First-principles data

BN (P-6m2), +0.5% uniaxial strain along [11-20] by rev-vdW-DF2 → E_strained − E_unstrained 0.554 meV/atom, σ (uniaxial, tension positive) 4.185 GPa
Mn5Si3 (P63/mcm), +2% uniaxial strain along [11-20] by MACE-MPA-0 (machine-learned potential) → mean atomic volume 11.9 A^3/atom; vs experimental value: unstrained Mn5Si3 (P63/mcm): volume 12.38 Å³/atom (diffraction)